We ran PBE+rVV10L on 1T-VTe2 (space group P-3m1) and found that its DOS within ~0.2 eV of EF is 0.673 states/eV per atom, its average electron speed at the Fermi level is 3.264 10⁵ m/s, its near-EF spin polarization is 2.00 % and its largest on-site spin moment is 0.726 μB.
We ran HSE06@PBE on Cd3F2Br2Cl2 (space group Fmmm) (+1% uniaxial strain along [001], other dimensions held) and found that its computed bandgap energy is 3.26 eV.
We ran B3PW91 on SnGeSe2 (space group Cm) (remark: doubtful: the step to a band edge, which was taken from another method's bands, may not hold here) and found that its computed direct gap Eg,dir is 0.306 eV.
We ran LDA on a sheet of PtSe2 (+4% uniaxial strain in its plane, at right angles to a shortest lattice vector, other dimensions held) and found that its strain energy is 13.95 meV atom⁻¹ and its in-plane uniaxial stress (+ tensile, − compressive) is 2.829 N/m.
When GeSi₉ (space group Cm, monoclinic) (on the lattice of SnSi9) is calculated with PBE, the ⟨dNN⟩ is 2.409 angstrom and the average of the 4 shortest interatomic distances from the Ge site is 2.456 angstrom.
We ran PBE on In₅P₃As₂ (space group I-4m2, tetragonal) (remark: doubtful: the gap is so narrow that the bands may be crossed or inverted) and found that its computed direct gap Eg,dir is 0.033 eV. When In5P3As2 (alloy, F-43m) is measured, the band gap is 0.93 eV (film, 4 K, photoluminescence).
We ran WC on BiTi₂LaO₆ (space group Cm, monoclinic) (remark: doubtful: it includes the strain energy of another functional's geometry) and found that its formation enthalpy is -2.70 eV/atom.
We ran WC on Pt₂PbO₃ (space group Cmmm, orthorhombic) (remark: doubtful: it includes the strain energy of another functional's geometry) and found that its formation enthalpy is -0.30 eV/atom.
When Ga2AsCl (space group Pmn21) (+2% biaxial strain in the (001) plane) is calculated with PBEsol, the harmonic mean of the directional hole effective masses is 0.413 m_e, the strain energy is 2.182 meV atom⁻¹ and the mean in-plane normal stress in the tension-positive convention is 0.762 GPa.
We ran rev-vdW-DF2 on NbSeS (space group P-6m2, hexagonal) (remark: doubtful) and found that its DOS within ~0.4 eV of EF is 0.707 states/eV per atom.
When Ti3Al (space group P63/mmc) (+0.5% uniaxial strain along [0001]) is calculated with r2SCAN, the volume per atom is 16.6 A^3/atom. In experiments on unstrained Ti3Al (P63/mmc), the volume is 16.72 Å³/atom (300 K, diffraction).
We ran MACE-MPA-0 (machine-learned potential) on AlAu₂Mg (space group P6₃/mmc, hexagonal) (-3% uniaxial strain along [0001]) and found that its volume per atom is 18.0 A^3/atom.